zinc-blende AlN (110), 12.4-Å-thick slab by PBEsol => conduction band minimum below the vacuum level 3.0 eV; vs experiment: AlN (wurtzite, P63mc): electron affinity = 1.9 eV (298 K)
ordered LiTa0.5Nb0.5O3 (Amm2, #38) by LDA => ε_∞ (isotropic average) 3.382, directionally averaged long-wavelength refractive index 1.839
ZnTe (P6422), (10-10) surface, 6.2 Å film by PBEsol => calculated minimum direct energy gap 1.333 eV; vs experiment: bulk ZnTe (cubic, F-43m): band gap = 2.25 eV (300 K)
graphite (C) (P6_3/mmc, #194) by r2SCAN+rVV10 (remark: without LO-TO splitting) => maximum zone-center phonon frequency (no LO-TO splitting) 1602 cm^-1; vs experiment: highest zone-centre phonon = 1588 cm⁻¹ (hexagonal graphite, 298 K, E1u mode, infrared-active, infrared reflectance)
Ir1 Pd1 Si2 (Pmm2, #25), Ga atom occupying a Si lattice site (GaSi) (site 4 of 6), with 16.7% gallium by r2SCAN => lattice parameter along the a axis 2.966 Å, lattice constant b 3.645 Å, lattice parameter c 15.49 Å, mean dopant-site bond length (CN = 12) 2.740 Å, relative change in mean atomic volume 0.881 %
Al1 Ga1 In1 N3 (001) (P2_1, #4), 9.8-Å-thick slab by PBE0@PBE => conduction band minimum below the vacuum level 3.8 eV
monoclinic In2Ge2O7 (110), 5.3-Å-thick slab by PBE => IP 7.4 eV
ordered Mo0.5W0.5S2 (P-6m2, #187), Sb atom occupying a Mo lattice site (SbMo), doped at 1 in 4, biaxially strained by -1% in the (0001) plane by HSE06 => net magnetic moment of the simulation cell (spin only) 1 μB, largest on-site spin moment 0.252 μB
MgCuAl2 (Cmcm), neutral H interstitial, 32-atom cell, from the pure elements by LDA (remark: doubtful: it includes the strain energy of another functional's geometry) => energy of formation 0.1 eV
ordered Sc0.5In0.25Al0.25N (C2/m, #12) by PET-OMAD-S (machine-learned potential) => formation energy -1.3 eV per atom
Ge2 Ni2 Pd3 Si1 V1 (Pm, #6) by PBEsol => volumetric mass density 9.010 g/cm^3, average distance from each atom to its closest neighbor 2.392 Å, lattice parameter along the a axis 6.139 Å, lattice constant b 3.577 Å, lattice parameter c 6.272 Å, lattice parameter β (conventional cell) 117.8 deg
Ag2 Cd1 (110) (Immm, #71), 9.8-Å-thick slab by PBEsol (remark: doubtful: it includes the strain energy of another functional's geometry) => specific surface energy 0.9 J m-2
CuO, (101) film, about 8 Å thick, with S for the outermost O by PBEsol => magnetic moment 0.0 μB per atom
fluorite-type TiH2 (110), 13.9-Å-thick slab by AM05 => calculated E_g 0.0 eV; vs experiment: bulk TiH2 (Fm-3m): band gap = 0 eV (metallic, no gap)
Co1 Fe1 (100) (Cmmm, #65), 7.0-Å-thick slab by PBEsol => density of states within about 0.2 eV of the Fermi energy 1.014 states/eV per atom, largest on-site spin moment 2.913 μB
ordered Sn0.5Ge0.5O (P4/nmm, #129), neutral O interstitial (O_i), pure-element reservoirs, 32-atom supercell by rev-vdW-DF2 => energy of formation -2.3 eV
Ni1 Ru1 Si4 (11-20) (R-3m, #166), 5.8-Å-thick slab by PBEsol => work function 4.8 eV
Ga1 Si1 V6 (Pm-3, #200), Cu atom occupying a Ga lattice site (Cu_Ga), sublattice concentration 1/4 by SCAN => density of states within about 0.4 eV of the Fermi energy 1.232 states/eV per atom
ScAlN2 (P3m1), neutral Sc vacancy, 36-atom cell by PBE => largest on-site spin moment 0.446 μB
Fe2 Mn1 Ni1 (110) (P4/mmm, #123), 3.4-Å-thick slab by PBEsol => magnetic moment 2.3 μB per atom
3C-SiC (F-43m), (110) surface, 9.2 Å film, hydrogen-capped by r2SCAN => calculated E_g 2.4 eV; vs experiment: bulk SiC (β (cubic, 3C), F-43m): band gap = 2.3 eV
ordered Cd0.25Zn0.75O (11-20) (P3m1, #156), 8.4-Å-thick slab by MACE-MPA-0 (machine-learned potential) => specific surface energy 0.7 J m-2
ordered Cd0.5Zn0.5O (R3m, #160) by PBE => atomic volume 15 Å³/atom
Hf1 S4 V1 (P-3m1, #164), Ta atom occupying a Hf lattice site (Ta_Hf), sublattice concentration 1/4 by PET-OMat-S (machine-learned potential) (remark: doubtful: it includes the strain energy of another functional's geometry) => substitution energy 1.3 eV